Simulation summary

WC run on IrHg2 in P4/mmm (remark: doubtful) finished: avg. Fermi velocity vF = 7.179 10⁵ m/s
GW (G₀W₀@PBE) run on rock-salt BaS, +1% isotropic strain within the (001) plane finished: calculated band gap = 3.51 eV; vs experiment: unstrained BaS (NaCl type, Fm-3m): band gap = 3.81 eV (single crystal, 2 K, indirect, X conduction band to Γ valence band)
GGA-PBE run on 3R-CuRhO2 finished: calculated band gap = 0.71 eV; vs experiment: band gap = 1.9 eV (3-layer polytype, powder, absorption edge in diffuse reflectance)
GGA-PBEsol run on indium gallium antimonide (InGa3Sb4) in P-43m finished: bulk modulus B = 49 GPa
MEAM (force field) run on alpha-Ti in P63/mmc, +3% equibiaxial strain in (0001), other strain components zero finished: E_strained − E_unstrained = 23.81 meV/atom, mean in-plane normal stress in the tension-positive convention = 6.821 GPa
MACE-MPA-0 (machine-learned potential) run on fluorite-type LuH2 in Fm-3m finished: volume = 10.5 Å³ per atom; vs experiment: volume = 10.62 Å³/atom (diffraction)
GGA-PBEsol run on mercury gallium telluride (HgGa2Te4) in I-4, with the lattice vectors of HgIn2Te4 finished: average nearest-neighbor distance ⟨dNN⟩ = 2.705 Å, average Ga-site bond length (4 nearest neighbors) = 2.680 Å
PET-OMAD-S (machine-learned potential) run on SnGe4Si in I-4m2 (remark: without LO-TO splitting) finished: highest phonon wavenumber at q = 0 (without LO–TO splitting) = 365 cm-1